Formula  Space group  Method  Remark  Result  experiment
Sr2CaWO6  P21/c  r²SCAN0  -  volume 14 Å³/atom  volume 13.84 Å³/atom (293 K, diffraction)
hexagonal In2BP3O12  #176  r²SCANh  -  computed band gap 5.9 eV  -
3R-CrCuO2  -  DFT-r2SCAN  without LO-TO splitting  highest zone-center phonon frequency 700 cm-1  highest zone-centre phonon 702.7 cm⁻¹ (3-layer polytype, powder, Raman)
VNaSi2O6 pyroxene  -  DFT-PBE  in its own antiferromagnetic order  net magnetic moment 0.0 μB/atom  -
V2AlC MAX phase  P63/mmc  vdW-DF3-opt2  -  volume 12 Å³/atom  -
cotunnite-type PbBr2  -  DFT-PBE  -  volume 43 Å³/atom  volume 30.34 Å³/atom (diffraction)
orthorhombic ZnBaF4  #36  B3LYP  -  lattice constant a 4.214 Å; lattice constant b 14.938 Å; lattice constant c 5.965 Å  a = 4.191, b = 14.513, c = 5.836 Å (10 K, diffraction, on the paper's own axes)
NbPt3  P21/m  DFT-PBE  -  lattice constant a 4.929 Å; lattice constant b 5.604 Å; lattice constant c 9.395 Å; cell angle β 100.68 degrees  b = 5.537 Å (on the paper's own axes)